[PBEsol] Sb4Sn7Ge (P2): crystal density = 7.226 g/cm³, ⟨dNN⟩ = 2.994 Å, a-axis length = 3.136 Å, b-axis lattice constant = 24.86 Å, c-axis length = 4.383 Å, angle between the a and c axes of the conventional cell = 110.8 °
[WC] C1 Hf1 N4 Zr4 (R3m) (remark: doubtful: it includes the strain energy of another functional's geometry): heat of formation = -1.8 eV atom⁻¹
[PBE] NbN (niobium nitride), (11-20) surface slab, thickness ~9 Å, Ga replacing the outermost Nb atoms: mean density of states in a window of roughly ±0.2 eV centred on EF = 0.264 states/eV per atom
[WC] (1 1 1) L12 Fe3Ni surface, 8.0 Å thick film: net magnetization = 2.1 Bohr magnetons per atom
[PBEsol] Mo1 N2 Ti1 (P-6m2): mean density of states in a window of roughly ±0.2 eV centred on EF = 0.346 states/eV per atom, average Fermi velocity = 2.081 10⁵ m/s, Voigt–Reuss–Hill shear modulus = 228.2 GPa, Young's modulus E in the Hill approximation = 557.3 GPa, stiffness matrix element C11 = 616.0 GPa, stiffness matrix element C12 = 206.0 GPa
[PBE] NiCu2Al (P3m1), (11-20) surface, 8.0 Å film: ⟨dNN⟩ = 2.434 Å, vertical distance between the film's topmost and bottommost nuclei = 7.046 Å, minimum distance between any two atoms = 2.331 Å
[PBE] Ba1 Nb2 O11 V2 (R-3m), neutral vanadium vacancy (Vac_V), 32 atoms per supercell: average outward displacement of the defect's nearest neighbors = 0.320 Å, maximum change in position of a host atom = 0.504 Å
[r²SCAN] CdI2-type tin diselenide, 2D slab, 2-layer: IP = 6.3 eV
[PET-OMat-S (machine-learned potential)] PdNiGe2 (Pmn21): lowest ω_opt(Γ) (< 0 if imaginary) = 82.49 cm^-1
[r²SCAN] NaSnSb (P63mc), Si substituting for Sb, 1 in 8 (remark: doubtful): substitution energy = 1.0 eV
[RPBE] TiWC2 (R-3m): mean density of states in a window of roughly ±0.4 eV centred on EF = 0.338 states/eV per atom
[HSE06@PBE] NaBiO2 (C2/c), (001) surface, 7.2 Å film: IP = 5.1 eV
[r2SCAN+D3(BJ)] Ga1 In1 S1 Se1 (R3m), 2D slab, 2-layer: ⟨dNN⟩ = 2.491 Å, vertical distance between the top and bottom atoms = 13.09 Å, mean spacing of neighbouring layers = 8.126 Å
[LDA] (0 0 1) Cl3 Fe1 K1 surface (Pnma), 7.1 Å thick film: net magnetization = 0.8 Bohr magnetons per atom
[MACE-MPA-0 (machine-learned potential)] Si4Ge3C (P-43m), Pb substituting for Ge, 1 in 12: substitution energy = 1.0 eV
[PBEsol] Mg1 O4 Si1 Zn1 (I212121), In atom occupying a Zn lattice site (InZn), site fraction 1/4: a-axis length = 6.533 Å, b-axis lattice constant = 6.973 Å, c-axis length = 7.237 Å, mean dopant–neighbour distance over the 4 closest atoms = 2.182 Å, lattice volume change on a per-atom basis = 3.815 %
[r²SCAN] C3 Si13 (Pm), neutral Cu in an interstitial position (Cu_i), 32 atoms per supercell: mean density of states in a window of roughly ±0.4 eV centred on EF = 0.119 states/eV per atom
[PBEsol+U] α-quartz germanium dioxide (P3121): mean atomic volume = 14 A^3/atom; vs lab value: volume 13.54 Å³/atom (298 K, diffraction)
[PBE+D3(BJ)] Bi1 Sb3 Se3 Te3 (Cm): a-axis length = 19.58 Å, b-axis lattice constant = 4.182 Å, c-axis length = 7.233 Å, crystal density = 6.751 g/cm³, ⟨dNN⟩ = 2.887 Å, angle between the a and c axes of the conventional cell = 97.41 °
[PBE] As1 Ga1 In1 P1, (11-20) surface slab, ~8 Å thick, indexed on the ordered crystal's axes, outermost As replaced by N: calculated minimum direct energy gap = 0.998 eV
[PBE+D3(BJ)] (0 1 0) Al2 Ga1 In1 N4 surface (Cm), 6.4 Å thick film: IP = 5.6 eV
[PBE] Al1 Ga2 P2 Sb1 (P3m1), S atom occupying a P lattice site (SP) (next to 1 Al and 3 Ga), site fraction 1/8: calculated energy gap between occupied and unoccupied states = 0.000 eV
[PBE] (1 1 0) S4 Sn1 Ti1 surface (Imma), 10.2 Å thick film: IP = 6.3 eV
[r2SCAN+D3(BJ)-ATM] Ga2AlAs3 (Imm2), (100) surface, 4.0 Å film: IP = 5.6 eV